Crystal & Symmetry & Case & Functional & Remark & Result & lab value \\
\hline
Cu$_{2}$ZnSnO$_{4}$ & P4mm, No. 99 & at 1.5 GPa & r²SCAN+D3(BJ) & - & length of lattice vector a 3.814 Å; cell parameter along the c axis 7.363 Å; mass per unit volume 5.817 g cm⁻³; average nearest-neighbor distance 1.971 Å; minimum first-shell coordination distance d$_{min}$ of Cu 1.928 Å; distance from copper to the furthest atom in its first coordination sphere 1.939 Å & - \\
BiInSTe$_{2}$ & R3m, No. 160 & - & PBE+D3(BJ) & - & DOS within ~0.2 eV of E$_{F}$ 0.239 states/eV per atom & - \\
MoSSe & P$\bar{6}$m2, No. 187 & -0.8% biaxial strain in the (0001) plane & PBE+D3(BJ) & - & strain along the (0001) plane normal 0.301 % & - \\
YAlN$_{2}$ & P$\bar{6}$m2, No. 187 & - & MACE-MPA-0 (machine-learned potential) & - & atomic volume 14 Å³/atom & - \\
TaMoCo$_{4}$ & F$\bar{4}$3m, No. 216 & - & EAM (force field) & - & bulk modulus B 182 GPa & - \\
Rb$_{2}$PbCdCl$_{6}$ & P4/mmm, No. 123 & at 1.5 GPa & HSE06@PBE & - & theoretical band gap 1.6 eV & - \\
Ge$_{5}$Sn$_{3}$ & P3m1, No. 156 & - & DFT-PBE & - & atomic volume 28 Å³/atom & - \\
CaPbSn$_{2}$O$_{6}$ & Amm2, No. 38 & - & vdW-DF & - & effective mass of electrons 0.22 m0 & - \\
6H-SiC & P6$_{3}$mc, No. 186 & +2% biaxial strain in the (0001) plane, other dimensions held & GFN1-xTB (tight binding) & - & hole conductivity effective mass (directional harmonic mean) 0.878 m0; energy difference ΔE with respect to the unstrained lattice 14.12 meV per atom; mean in-plane stress (negative in compression) 9.596 GPa & unstrained SiC (6H, P63mc): hole mass = 1 m_e (single overall value) \\
Sr$_{2}$PtTeO$_{6}$ & C2/m, No. 12 & - & DFT-PBE & - & atomic volume 17 Å³/atom & - \\
K3MnTi7O17 & Cm & - & DFT (r2SCAN) & - & total magnetic moment per atom 0.1 μ_B/atom & - \\
SnSi$_{7}$C$_{8}$ & R3m, No. 160 & - & GFN1-xTB (tight binding) & - & hole conductivity effective mass (directional harmonic mean) 1.571 m0 & - \\
MgCdZn$_{2}$O$_{4}$ & Cm, No. 8 & - & DFT-PBEsol & - & hole conductivity effective mass (directional harmonic mean) 0.535 m0 & - \\
GeSiO$_{4}$ & P2$_{1}$/c, No. 14 & +1% uniaxial strain along [001] & DFT-PBE & - & effective mass of electrons 0.33 m0 & - \\
SnO$_{2}$ & P4$_{2}$/nmc, No. 137 & - & hybrid DFT (HSE06) & - & theoretical band gap 2.1 eV & SnO2 (phase not stated): band gap = 3.6 eV (macroscopic bulk) \\
Zr$_{6}$Ni$_{16}$SiAs$_{6}$ & Fm$\bar{3}$m, No. 225 & - & DFT-PBE & - & maximum local spin moment 0.000 Bohr magnetons & - \\
Mn2ZrSnO6 & R3 & - & PBE+U & - & total magnetic moment per atom 0.0 μ_B/atom & - \\
W$_{2}$MoSi$_{6}$ & C222, No. 21 & -3.6% biaxial strain in the (010) plane & DFT (LDA) & without LO-TO splitting & maximum zone-center phonon frequency (no LO-TO splitting) 483 cm^-1 & - \\
Y$_{2}$C$_{2}$N$_{4}$O & C2/c, No. 15 & - & MACE-MPA-0 (machine-learned potential) & - & heat of formation -1.3 eV per atom & - \\
Pb$_{2}$HgI$_{6}$ & P3m1, No. 156 & - & PBE+D3(BJ) & - & heat of formation -0.8 eV per atom & - \\
HfWN$_{2}$ & P$\bar{6}$m2, No. 187 & +3% uniaxial strain along [1-100], other dimensions held & DFT-PBE & - & DOS within ~0.2 eV of E$_{F}$ 0.334 states/eV per atom & - \\
HfSnS$_{4}$ & P$\bar{3}$m1, No. 164 & +1.2% biaxial strain in the (0001) plane & DFT (r2SCAN) & - & theoretical min. direct gap 2.018 eV & - \\
2H-WS2 & P63/mmc & - & r²SCAN+rVV10 & - & theoretical band gap 1.1 eV & band gap = 1.35 eV (layer-type) \\
Ga$_{4}$Sb$_{3}$As & R3m, No. 160 & - & DFT-PBEsol & - & atomic volume 27 Å³/atom & - \\
Na5PF2 & P4/mmm & at 9 GPa & r²SCAN+D3(BJ) & doubtful & DOS within ~0.2 eV of E$_{F}$ 0.073 states/eV per atom & - \\
Ba$_{2}$ZrTiO$_{6}$ & P4/mmm, No. 123 & +1% uniaxial strain along [001] & DFT (r2SCAN) & doubtful & hole conductivity effective mass (directional harmonic mean) 1.322 m0 & - \\
Pt$_{3}$In$_{5}$Al & P3m1, No. 156 & - & PW91 & doubtful: it includes the strain energy of another functional's geometry & heat of formation -0.5 eV per atom & - \\
NiPtCu6 & Fm-3m & - & DFT (r2SCAN) & - & lowest zone-center optical phonon frequency (negative if imaginary) 92.15 cm^-1 & - \\
HgTlTe & Pnma & - & PET-MAD-S 1.6 (machine-learned potential) & doubtful: it relaxed to a cell whose proportions differ from the given one's by over 8% & heat of formation -0.2 eV per atom & - \\
LaEuO3 & P3m1 & - & DFT-PBEsol & - & polycrystalline shear modulus in the Voigt-Reuss-Hill approximation 44.40 GPa; polycrystalline Young's modulus (Hill) 119.0 GPa; C11 214.4 GPa; C12 126.3 GPa; C13 88.75 GPa; C33 134.2 GPa & - \\
Ba$_{2}$ZrSnO$_{6}$ & P4/mmm, No. 123 & -1% uniaxial strain along [001] & DFT-PBE & - & theoretical band gap 2.5 eV & unstrained BaZr0.5Sn0.5O3 (alloy, Pm-3m): band gap = 4.2 eV (UV-vis diffuse reflectance at room temperature) \\
TiSiC$_{2}$ & Cm, No. 8 & -2.4% biaxial strain in the (001) plane & DFT-PBE & doubtful & effective mass of electrons 1.68 m0 & - \\